Calculated properties

Ba2ZnO3 (C2/c)
functional: r2SCANh
enthalpy of formation: -2.46 eV/atom

CsNdCdTe3 (No. 63)
functional: r2SCAN+rVV10
atomic volume: 38.3 A^3/atom
experimental value: volume = 38.20 Å³/atom (293 K, diffraction)

Ru2Ge3 (No. 60)
functional: r²SCAN
ρ_calc: 9.19 g cm⁻³
E_compound − E_competing phases: -85 meV atom⁻¹
energy of cohesion: 5.17 eV/atom
experimental value: density = 9.23 g/cm³ (orthorhombic)

Ba2ThO4 (No. 55)
functional: HSE
calculated energy gap: 4.54 eV

Cs12K3Au4 (No. 229)
functional: r²SCAN
633 nm reflectivity contrast between light polarizations: 0 points
a* minus b* in the CIE L*a*b* colour space: -6.4

alpha-Ag3VO4, temperature: 900, carriers: electrons, doping: 19
functional: r²SCAN
μ_e (AMSET, 900 K, second-best axis): 2 cm² V⁻¹ s⁻¹
fraction of electron scattering due to polar phonons in the pure crystal at 900 K: 93 %
1/τ_POP (electrons, pure crystal, 900 K): 587.6 per ps
AMSET-calculated mobility at 900 K for an electron concentration of 10¹⁹ cm⁻³: 2 cm² V⁻¹ s⁻¹
electrical conductivity at an electron concentration of 10¹⁹ cm⁻³ and 900 K (AMSET): 3 S/cm
peak n-type thermoelectric power factor S²σ at 900 K along the most favorable axis, from AMSET: 7.6 μW/(cm K²)

Al2SiO5 (Pnma), temperature: 300
functional: Boltzmann equation in PET-MAD, on a structure that the potential relaxed and DFT didn't
proportion of lattice thermal conductivity due to interband phonon tunnelling at room temperature (Boltzmann transport, machine-learned interatomic potential): 4.40 %
4-phonon scattering normalised by total scattering for heat-transporting modes at room temperature (phonon Boltzmann equation, MLFF): 7.7 %
Λ_50 at room temperature (phonon BTE, MLIP): 40.2 nm
300 K lattice thermal conductivity (LTC) along a from the Peierls–Boltzmann equation using a machine-learned potential: 13.15 W/m-K
κ_lat along the b axis at room temperature from the phonon Boltzmann equation with a machine-learned potential: 13.60 W/m-K
κ_ph ∥ c (300 K, BTE, ML potential): 24.68 W/m-K
experimental value: thermal conductivity = 9.09 W/(m K) (sillimanite, polycrystal, 298 K), thermal conductivity = 9.1 W/(m K) (sillimanite, dense, approximate)

Pt2InSb (No. 187)
functional: r2SCAN+rVV10
bulk modulus K: 148 GPa

Na3Cu3P2 (No. 166)
functional: Boltzmann equation in r2SCAN
ratio of coherence conductivity κ_c to total lattice thermal conductivity κ_L at room temperature (BTE with the r2SCAN functional): 14.66 %
κ_L,max/κ_L,min (r2SCAN, 300 K): 1.27
lattice thermal conductivity along the least conductive direction at room temperature (r2SCAN): 1.23 W/m-K
mean relative phonon linewidth at room temperature (r2SCAN): 4.2 %
BTE-calculated mean phonon thermal conductivity κ_ph at room temperature using the r²SCAN functional: 1.44 W/m-K

Ti5O2 (No. 12)
functional: r²SCAN
Young's modulus (Y): 252 GPa

CsNaTiO3 (No. 63)
functional: Boltzmann transport with scattering in proportion to the density of states (r2SCAN's bands fitted to HSE06's, with spin-orbit coupling)
thermoelectric power for 10²¹ electrons/cm³ at 600 K assuming a relaxation time inversely proportional to the density of states: -71 μV K⁻¹
S (p-type, 10²¹ cm⁻³, 600 K, 1/τ ∝ DOS): 152 μV K⁻¹

InMoO3 (No. 2)
functional: r2SCAN+U
max. atomic moment: 1.62 μ_B
saturation magnetisation μ_0M_s: 0.09 T
E(lowest non-FM order) − E(FM): -36.5 meV per magnetic atom

(11-2) beta-SrGe(PO4)2 surface
functional: r²SCAN
E_vac − E_VBM: 7.70 eV

(10-11) ErFe6Ge6 surface (No. 191)
functional: r²SCAN
surface formation energy: 1.42 J/m^2

CaNi2Zn3 (P6/mmm)
functional: r2SCAN, with independent particles
Im(ñ) of the film at 248 nm: 1.77
optical constant n of the film at a wavelength of 248 nm: 1.21

Th2AsON (No. 156)
functional: r²SCAN
elastic shear modulus: 74 GPa
Young's modulus (Y): 188 GPa

ScHfNb2C4 (R-3m)
functional: r²SCAN
atomic volume: 11.8 A^3/atom

Ba3SbBO3 (No. 194)
functional: Boltzmann equation in r2SCAN+rVV10
ratio of coherence conductivity κ_c to total lattice thermal conductivity κ_L at room temperature (BTE with the r2SCAN functional): 6.09 %
ratio of maximum to minimum directional lattice thermal conductivity at room temperature from the Boltzmann transport equation with the r2SCAN functional: 1.15
smallest principal value of the lattice thermal conductivity tensor at room temperature from the Boltzmann transport equation with r²SCAN: 1.89 W/m-K
mean fractional phonon linewidth at room temperature from r²SCAN Boltzmann transport calculations: 2.95 %
direction-averaged lattice thermal conductivity κ_L at room temperature from dispersion-corrected r2SCAN: 2.07 W/m-K

WC-type ZrSe
functional: r²SCAN
atomic volume: 20.1 A^3/atom

Sr2Bi2O5 (No. 11)
functional: r2SCANh, of the electrons alone, at long wavelengths
linear birefringence: 0.148
n: 1.986

Hf5Ge2Sb2 (Cmce)
functional: r²SCAN
calculated energy gap: 0.00 eV

Ta2NbC3 (No. 71)
functional: r²SCAN
elastic shear modulus: 227 GPa
Young's modulus (Y): 555 GPa

MgMoO4·H2O (No. 2)
functional: r²SCAN
bulk modulus K: 54 GPa

(010) SrBiO2Cl surface (No. 63)
functional: r2SCAN+rVV10
surface formation energy: 0.48 J/m^2